Simulation summary

* BaCaNi4Ge2 (space group P-6m2): DFT-PBEsol ΔH_f -0.4 eV/atom
* AuCu3-type UPb3 (space group Pm-3m): PBEsol+SOC (remark: not the ground state; doubtful) DOS within ~0.2 eV of E_F 1.607 states/eV per atom, largest atomic spin magnetic moment 1.688 μB, largest magnitude of the atomic orbital moment μ_L 2.940 μB; vs lab value: ordered moment 1.7 μB (polycrystal, for U, 4.2 K, powder neutron diffraction)
* Zr3In (space group P63/mmc), neutral In-on-Zr antisite (site 2 of 2), 32-atom cell, Zr-rich: r²SCAN+D3(BJ)-ATM ΔE_f 1.2 eV
* Hg₂TeO₄ (space group No. 13): r²SCAN+D3(BJ) calculated bandgap energy 0.8 eV
* B11 TiAu (space group P4/nmm), (100) surface, 5.0 Å film: DFT-HSE06 (remark: doubtful: it includes the strain energy of another functional's geometry) surface energy γ 2.1 J/m^2
* AuCu4Mg3Zn (space group Fmm2): SevenNet-l3i5 (machine-learned potential) polycrystalline shear wave velocity 1.771 km/s, Debye temperature from elastic constants 241.0 K
* Fe₆Co (space group No. 139): MACE-MPA-0 (machine-learned potential) lowest optical-branch frequency at the BZ center (negative for an imaginary mode) 126.5 cm⁻¹
* Cs2UI4Br2 (space group I4/mmm): PET-OMat-S (machine-learned potential) maximum zone-centre phonon frequency ω_max of the modelled cell 188.8 cm⁻¹
* Y₈ZnP₃Te₄ (space group No. 166), Pᵢ[0] center, 32-atom simulation cell: DFT-r2SCAN DOS within ~0.4 eV of E_F 0.395 states/eV per atom
* LuFe₄Al₈ (space group No. 139), V_Al[0] center (12-fold site), 26-atom simulation cell: PBEsol+DMFT largest long-lived d-shell local moment in the paramagnetic state 1.012 μB, maximum instantaneous local moment of a d shell 1.944 μB
* InNbO₄ (space group No. 12), Pb_In center, 1/6 substitution: DFT-r2SCAN energy of substitution 2.9 eV
* Ti₂TaMoAl₈ (space group No. 25), Fe_Al center (site 3 of 8), 1/16 substitution: DFT-HSE06 DOS within ~0.4 eV of E_F 0.341 states/eV per atom, spin polarization near the Fermi level -6.16 %, total magnetization of the cell 1.591 μB, largest atomic spin magnetic moment 2.764 μB
* RbSmC2O6 (space group C2/c): r²SCAN+SOC largest atomic spin magnetic moment 4.808 μB, largest magnitude of the atomic orbital moment μ_L 0.620 μB
* ordered W₀.₅Mo₀.₅Pd₂ (space group No. 123): DFT-PBEsol lowest optical-branch frequency at the BZ center (negative for an imaginary mode) 68.29 cm⁻¹
* C15 PuAl₂, Al_Pu[0] center, 24-atom simulation cell: DFT-PBEsol (remark: doubtful: the moment doesn't fit the electron count, so bands are partly filled on this k-mesh) total magnetization of the cell 5.902 μB, largest atomic spin magnetic moment 4.902 μB
* Nb₃WRh₄Ni₈ (space group No. 139): WC DOS within ~0.4 eV of E_F 0.835 states/eV per atom